Computed values

| crystal | space group | case | expt. | theory | remark | computed band gap [eV] |
|---|---|---|---|---|---|---|
| Nb₂O₉Sr₄ | P2₁/c | - | - | HSEsol | - | 4.80 |
| InNTiZr | P3̄m1 | - | - | hybrid DFT (HSE06) | - | 0.00 |
| RbAgPS3 | P21/c | - | - | hybrid DFT (HSE06) | - | 3.31 |
| AlIn₂N₃ | Cmc2₁ | - | - | HSEsol | - | 2.14 |
| Ag₂MgS₃SeSi | Cm | - | - | hybrid DFT (HSE06) | - | 2.33 |
| Sr2Sb2O7 | Imma | start: HSE06 | band gap 4.0 eV (weberite) | G0W0 from HSE06 with spin-orbit coupling | - | 4.52 |
| Al₂O₄Sn | Ama2 | - | - | HSEsol | - | 4.60 |
| AsInMg₂N₄ | Pmn2₁ | - | - | hybrid DFT (HSE06) | - | 3.03 |
| BiO₆VZn₂ | P1̄ | - | band gap 2.4 eV (powder, diffuse reflectance) | hybrid DFT (HSE06) | - | 4.05 |
| Al₈Cu₄Tb | I4/mmm | - | - | DFT (r2SCAN) | 4f levels left out | 0.00 |
| Ca₅O₆V | C2/m | - | - | hybrid DFT (HSE06) | - | 3.16 |
| Ba₂BiLuO₆ | R3̄ | - | - | hybrid DFT (HSE06) | - | 3.38 |
| SrIn2O4 | Pnma | - | band gap 3.6 eV (tunnel structure) | r²SCANh | - | 3.44 |
| CaCdSe2 | P4/nmm | - | - | HSEsol | - | 1.85 |
| ScSe₃Y | Cmcm | - | - | DD-RSH-CAM with spin-orbit coupling | - | 0.98 |
| AlAsO3 | Pnma | - | - | hybrid DFT (HSE06) | - | 4.82 |